First-principles data

Formula & Space group & System & measured & Theory & Remark & Result \\
\hline
PdCd$_{3}$ & Pm$\bar{3}$m, No. 221 & - & - & PBE & - & volume 19 Å³/atom \\
Si$_{3}$P$_{4}$ & P6$_{3}$/m, No. 176 & at 0.5 GPa & - & MACE-MPA-0+D3(BJ) (machine-learned potential) & - & volume 20 Å³/atom \\
cubic Ba2BiTaO6 & Fm-3m & -0.75% uniaxial strain along [001] & Ba2BiTaO6 (R-3): band gap = 3.2 eV (film, 40 nm, optical absorption) & PBE & - & theoretical band gap 2.6 eV \\
WCrO$_{4}$ & Cmmm, No. 65 & - & - & LAK & doubtful & DOS near E$_{F}$ (about ±0.4 eV) 0.143 states/eV per atom \\
RbSrI$_{3}$ & Pnma, No. 62 & - & - & RPBE & doubtful: it includes the strain energy of another functional's geometry & ΔE$_{f}$ -1.6 eV/atom \\
NbSnS$_{2}$ & P6$_{3}$/mmc, No. 194 & at 1.5 GPa & - & r2SCAN & - & volume change -1.781 % \\
BiIn$_{2}$GaS$_{6}$ & R3, No. 146 & - & - & BLYP & - & theoretical minimum vertical band gap 1.440 eV \\
Cd2AsBr & - & freestanding sheet, in-plane uniaxial ε = +2.4%, ⊥ shortest lattice translation & - & r2SCAN & doubtful & CBM depth below vacuum 4.4 eV \\
HfS2 & - & sheet, -2% uniaxial strain along a shortest lattice vector & - & HSEsol & - & theoretical band gap 1.9 eV \\
PdPt2Ni9 & P4/mmm & - & - & PET-OMat-S (machine-learned potential) & - & ΔE$_{f}$ 0.0 eV/atom \\
LuY$_{2}$O$_{4}$Cl & P4/mmm, No. 123 & at 9 GPa & - & HSE06@PBE & - & theoretical minimum vertical band gap 3.384 eV \\
In4Ga2P3As3 & Cm & -0.5% biaxial strain in the (001) plane & - & PBEsol & - & volume 25 Å³/atom \\
BaCrO$_{3}$ & Pm$\bar{3}$m, No. 221 & on the lattice of BaMoO3 & - & r2SCAN & - & DOS near E$_{F}$ (about ±0.2 eV) 0.789 states/eV per atom; spin polarisation near the Fermi level 100 %; shear modulus (VRH average) 52.57 GPa; Young's modulus (Voigt–Reuss–Hill average) 136.2 GPa; C11 131.3 GPa; C12 100.8 GPa \\
Y$_{3}$Ni$_{6}$Si$_{2}$ & Im$\bar{3}$m, No. 229 & +2.4% uniaxial strain along [111], other dimensions held & - & PBEsol & - & theoretical band gap 0.0 eV \\
MoSeTe & - & nanosheet, +3% biaxial strain in its plane & - & r2SCAN+rVV10 & doubtful & DOS near E$_{F}$ (about ±0.2 eV) 0.167 states/eV per atom \\
Ag3AuCu2Sn2 & Amm2 & -0.75% biaxial strain in the (001) plane & - & rSCAN & doubtful & ΔE vs. the undeformed cell 0.394 meV/atom \\
In$_{2}$PSb & R$\bar{3}$m, No. 166 & - & - & SCAN & doubtful & average Fermi velocity 10.10 10⁵ m/s \\
Sb$_{2}$SeTe$_{2}$ & - & nanosheet, +0.5% biaxial strain in its plane & - & SevenNet-l3i5 (machine-learned potential) & - & wavenumber of the lowest-lying optical phonon at the Brillouin zone centre (negative if imaginary) 31.41 1/cm \\
Sn$_{3}$Ge$_{5}$S$_{4}$Se$_{4}$ & - & nanosheet & - & PBEsol & doubtful & IP 4.6 eV \\
Mn$_{2}$Co$_{3}$O$_{8}$ & Cmce, No. 64 & - & - & PBE+U & - & ΔE$_{f}$ -1.4 eV/atom \\
siderite (FeCO$_{3}$) & - & spins alternating (0001) planes & FeCO3 (calcite type, R-3c): ordered moment = 5 μB (for Fe, neutron diffraction) & PBEsol & - & DOS near E$_{F}$ (about ±0.4 eV) 0.740 states/eV per atom; largest atomic spin magnetic moment 3.331 Bohr magnetons; total energy with respect to the ferromagnetically initialised solution 27.10 meV per Fe atom \\
NaLiSbNbO$_{6}$ & R3, No. 146 & - & - & SevenNet-l3i5+D3(BJ) (machine-learned potential) & without LO-TO splitting & highest optical phonon frequency at Γ 845 1/cm \\
Co$_{3}$InN & Pm$\bar{3}$m, No. 221 & - & - & rSCAN & - & theoretical band gap 0.0 eV \\
HgZnSSe & R3m, No. 160 & at 2 GPa & - & SevenNet-l3i5+D3(BJ) (machine-learned potential) & - & volume 23 Å³/atom \\